First-principles data

| Formula | Space group | Case | Functional | Remark | Result | measured |
|---|---|---|---|---|---|---|
| carbon dioxide-III | - | - | PBEsol+D3(BJ) | - | average electron effective mass 0.74 m₀ | - |
| hexagonal PdCu₃Co₄ | P6̄m2, hexagonal | - | PBEsol | - | cell volume per atom 11 A^3/atom | - |
| rhombohedral Hg₃MgTe₄ | R3m, rhombohedral | - | r2SCAN | - | cell volume per atom 35 A^3/atom | - |
| tetragonal Zn₅IrZr | P4/mmm, tetragonal | - | PET-OMat-S (machine-learned potential) | - | arithmetic mean of the Voigt and Reuss shear moduli 39.69 GPa; E_VRH 105.6 GPa; elastic constant C11 186.7 GPa; elastic constant C12 25.19 GPa; elastic constant C13 90.91 GPa; elastic constant C33 147.8 GPa | - |
| tetragonal Co₄Fe₃Si | I4/mmm, tetragonal | - | r2SCAN | - | cell volume per atom 11 A^3/atom | - |
| hexagonal cesium vanadium trichloride (CsVCl₃) | P6₃/mmc, hexagonal | (0001) biaxial strain, ε = +1% | vdW-DF2 | doubtful: the run may have ended in a false, metastable or unconverged electronic or spin state | magnetic moment 0.5 μ_B/atom | - |
| triclinic TiSOCl₆ | P1̄, triclinic | under 1 GPa | HSE06+D3(BJ) | - | calculated lowest direct band-gap energy E_dir 3.673 eV | - |
| tetragonal Be₄RbAs₃ | P4/mmm, tetragonal | - | PBEsol | doubtful | static ε_r 16 | - |
| PrMo2Si2C | P4/mmm | -0.75% biaxial strain in the (001) plane | PBEsol | - | cell volume per atom 16 A^3/atom | unstrained PrMo2Si2C (P4/mmm): volume = 16.01 Å³/atom (295 K, diffraction) |
| trigonal LuHBrI | P3m1, trigonal | - | SevenNet-0+D3(BJ) (machine-learned potential) | - | cell volume per atom 23 A^3/atom | - |
| trigonal Rh₂SrO₆ | P3̄1m, trigonal | - | PBEsol | - | electronic DOS in a window of about ±0.2 eV centered on the Fermi energy 0.873 states/eV per atom; electron spin polarization in an energy window around E_F 14.37 %; largest single-site spin moment (m_max) 0.235 μB | - |
| tetragonal Zn₂HgSnS₄ | I4̄2m, tetragonal | under biaxial strain of -3% in the (001) plane, other dimensions fixed | HSE06 | - | calculated E_gap 1.7 eV | - |
| monoclinic MnIr₄ | C2/m, monoclinic | under 8 GPa | PBEsol | - | unit cell dimension a 4.627 Å; cell parameter along the b axis 2.669 Å; lattice constant c 10.88 Å; mass per unit volume 20.57 g cm⁻³; mean distance to the closest neighbouring atom 2.599 Å; minimum first-shell coordination distance d_min of Mn 2.552 Å | - |
| hexagonal Pt₆WCr | P6̄m2, hexagonal | - | r2SCAN | - | calculated E_gap 0.0 eV | - |
| tetragonal Pd₄Mo | I4/m, tetragonal | - | MEAM (force field) | - | arithmetic mean of the Voigt and Reuss shear moduli 59.25 GPa; E_VRH 162.8 GPa; elastic constant C11 280.5 GPa; elastic constant C12 171.1 GPa; elastic constant C13 191.3 GPa; elastic constant C33 262.0 GPa | - |
| orthorhombic Cu₂Sr₂O₅ | Pbam, orthorhombic | -2.4% uniaxial strain parallel to [100] | HSE06 | doubtful | calculated E_gap 0.4 eV | - |
| La3AuN3 | P4/mmm | - | HSE03+SOC | - | electronic DOS in a window of about ±0.2 eV centered on the Fermi energy 0.231 states/eV per atom | - |
| Cu3AsSe4 | P-43m | -3% uniaxial strain along [001] | PBEsol | - | cell volume per atom 21 A^3/atom | - |
| tetragonal Ru₄LaCaGe₄ | P4/mmm, tetragonal | - | HSE06 | - | electronic DOS in a window of about ±0.2 eV centered on the Fermi energy 0.354 states/eV per atom | - |
| chalcopyrite zinc silicon arsenide | I4̄2d, tetragonal | (110) biaxial strain, ε = -2.4% | r2SCAN | - | calculated lowest direct band-gap energy E_dir 1.098 eV | unstrained ZnSiAs2 (chalcopyrite, I-42d): smallest direct gap = 2.13 eV (300 K, A transition, pseudodirect material) |
| rhombohedral RhHgF₆ | R3̄, rhombohedral | - | HSE06 | - | largest single-site spin moment (m_max) 0.689 μB | - |
| monoclinic HfY₅N₆ | C2/m, monoclinic | under 15 GPa | r2SCAN+D3(BJ)-ATM+SOC | - | electronic DOS in a window of about ±0.4 eV centered on the Fermi energy 0.113 states/eV per atom | - |
| rhombohedral MgGeH₆ | R3̄, rhombohedral | - | PBEsol | - | cell volume per atom 9 A^3/atom | - |
| CuPtO3 | R-3 | - | MACE-MPA-0 (machine-learned potential) | - | softest optical mode frequency at q = 0 (negative if unstable) 59.09 cm-1 | - |